crystal & space group & system & measured & method & remark & result \\
\hline
monoclinic ordered FrBr0.4I0.6(110) surface & C2/m, #12 & 5.1 Å thick film & - & r2SCAN & - & electron affinity 1.65 eV \\
monoclinic Cd2Mn3O8(110) surface & C2/m, #12 & 15.1 Å thick film & - & HSE06 & not the ground state & total magnetic moment per atom 0.69 Bohr magnetons per atom \\
trigonal MoTe4Ti & P-3m1, #164 & Se_{Te} (site 1 of 4), 1-in-24 replacement & - & r2SCAN+rVV10 & - & unit-cell parameter a 3.633 Å; lattice parameter c 28.04 Å; avg. dopant–NN distance (3 neighbors) 2.552 Å; change in average atomic volume -0.695 % \\
monoclinic Al5CuRh6 & C2/m, #12 & Cu_{Rh} (q = 0) (next to 6 Al and 2 Cu), supercell size: 36 atoms, reference: pure elements & - & MACE-MPA-0 (machine-learned potential) & - & E_form 1.33 eV \\
orthorhombic Au2Mg8Pd(001) surface & Immm, #71 & 6.2 Å thick film & - & HSE06 & doubtful & N(E) within ~0.2 eV of EF 0.321 states/eV per atom \\
CaMg2Pt & Pnma & - & - & r2SCAN+SOC & - & N(E) within ~0.4 eV of EF 0.455 states/eV per atom \\
monoclinic As2Ga3P(010) surface & Cc, #9 & 17.8 Å thick film & - & PBEsol+D3(BJ) & - & calculated Eg 0.85 eV \\
rhombohedral Mo3V2(10-11) surface & R-3m, #166 & 3.6 Å thick film & - & PET-OMAD-S (machine-learned potential) & - & E_surf 3.10 J/m² \\
monoclinic Hf2N7TiZr4 & Cm, #8 & Va_{Zr} (q = 0) (site 4 of 4), supercell size: 42 atoms, reference: pure elements & - & r2SCAN & - & E_form 2.44 eV \\
tetragonal indium(III) phosphide (InP) & P4_2/mnm, #136 & (100) facet, 10.8 Å thick film & InP (F-43m): surface energy 0.86 J/m² ((110) face, fracture surface energy) & PET-OMat-S (machine-learned potential) & - & E_surf 0.38 J/m² \\
scheelite-type LuVO4 & I41/a & Sr substituting for Lu, 1 in 4 & undoped LuVO4 (I41/amd): band gap 3.87 eV (luminescence excitation spectra) & revM06 & doubtful: the moment doesn't fit the electron count, so bands are partly filled on this k-mesh & calculated maximum bandgap in the neighbourhood of the Fermi energy 4.152 eV; calculated HOMO-LUMO gap 0.000 eV; net μ_spin per cell 0.747 Bohr magnetons; maximum local spin moment 0.252 Bohr magnetons \\
monoclinic Ir2Rh3(010) surface & P2_1/m, #11 & 5.7 Å thick film & - & HSE06 & doubtful & N(E) within ~0.2 eV of EF 1.008 states/eV per atom \\
tetragonal AsPd4(001) surface & P-42_1c, #114 & 11.3 Å thick film & - & TM & doubtful: it includes the strain energy of another functional's geometry & E_surf 1.92 J/m² \\
rhombohedral C5CrNb2Ta2 & R-3m, #166 & Hf_{Ta}, 1-in-8 replacement & - & PBEsol+DMFT & - & largest long-lived d-shell local moment in the paramagnetic state 1.635 Bohr magnetons; max. d-shell μ_inst 2.395 Bohr magnetons \\
rhombohedral Ag2Sr3 & R-3, #148 & Ba_{Sr} (14-fold site), 5.56% Ba doping & - & HSE06 & - & N(E) within ~0.4 eV of EF 0.651 states/eV per atom \\
CaCu9Cd2 & P4/mbm & (100) surface, 8.3 Å film & - & HSE06 & - & WF 4.25 eV \\
Na2Cu2ZrS4 & C2/m & - & - & mBEEF & - & calculated direct gap Eg,dir 0.340 eV \\
monoclinic Ca3Pt4Si2 & C2/m, #12 & - & - & r2SCAN+SOC & - & N(E) within ~0.4 eV of EF 0.455 states/eV per atom \\
tetragonal Al3CuPd2 & P4/mmm, #123 & - & - & rev-vdW-DF2 & doubtful: it includes the strain energy of another functional's geometry & heat of formation -0.65 eV per atom \\
tetragonal TeV2 & P4/nmm, #129 & Br_{Te}, 1-in-8 replacement & - & LDA & doubtful: it includes the strain energy of another functional's geometry & energy of substitution -0.40 eV \\
orthorhombic CoCu2Ni3(100) surface & Pmn2_1, #31 & 7.4 Å thick film & - & r2SCAN & - & N(E) within ~0.2 eV of EF 0.789 states/eV per atom; spin polarization P close to the Fermi level -61.23 %; maximum local spin moment 2.138 Bohr magnetons \\
AsO5Ta & - & thin film exposing the (100) face, ca. 10 Å thick, in the ordered crystal's own setting, outermost O sites occupied by Se & - & sX-LDA & - & ionization energy 6.09 eV \\
monoclinic AuNbS3 & P2_1/m, #11 & atomically thin sheet, thickness of 2 layers & - & HSE06+D3 & - & ionization energy 6.00 eV \\
CsCl-type InPd & - & Sb_{Pd}, 1-in-16 replacement & - & r2SCAN+SOC & - & energy of substitution 2.99 eV \\
tetragonal AlCa4Sn3(101) surface & I4/mcm, #140 & 13.3 Å thick film & - & BEEF-vdW & - & WF 3.38 eV \\
tetragonal InV2 & I4/mmm, #139 & - & - & rSCAN & - & N(E) within ~0.4 eV of EF 0.789 states/eV per atom \\
tetragonal ClFeO4W & P4/nmm, #129 & atomically thin sheet, 1L & - & PBEsol+U & not the ground state & ionization energy 8.24 eV \\
trigonal C4NbTa6V & P3m1, #156 & Cr_{V}, 1-in-4 replacement & - & BEEF-vdW & - & calculated HOMO-LUMO gap 0.000 eV \\
tetragonal Ir5TaW4(110) surface & P4/mmm, #123 & 5.9 Å thick film & - & PBEsol & - & calculated Eg 0.00 eV \\
Ni3In & Pm-3m & - & - & PBEsol+SOC & - & N(E) within ~0.4 eV of EF 1.199 states/eV per atom; maximum local spin moment 0.237 Bohr magnetons; maximum magnitude of the site-projected orbital moment 0.020 Bohr magnetons \\
BaCa2Mg & - & thin film exposing the (110) face, ca. 12 Å thick, in the ordered crystal's own setting, outermost Ca sites occupied by La & - & MS0 & - & WF 2.65 eV \\
triclinic iron(III) chloride (FeCl3) & P1, #1 & - & - & rVV10 & - & unit-cell parameter a 3.693 Å; unit-cell parameter b 6.850 Å; lattice parameter c 9.115 Å \\